{"formula": "Mo3Se4Te4W", "sg": "P3m1", "xc": "DFT-HSE06", "theoretical smallest direct gap [eV]": 1.242}
{"formula": "cubic Laves phase HfZn2", "xc": "DFT-PBEsol", "volume per atom [Å³/atom]": 15.8, "measured": "volume = 16.34 Å³/atom (diffraction)"}
{"formula": "cubic perovskite BaO3Zr", "xc": "DFT-PBEsol", "conduction-band effective mass [mₑ]": 0.47}
{"formula": "Hf2SSe3", "sg": "P3m1", "case": "+2.4% uniaxial strain along [11-20], other dimensions held", "xc": "PBE+D3(BJ)", "theoretical E_gap [eV]": 0.38, "measured": "unstrained Hf2SSe3 (alloy, P-3m1): band gap = 1.35 eV (300 K, optical absorption edge)"}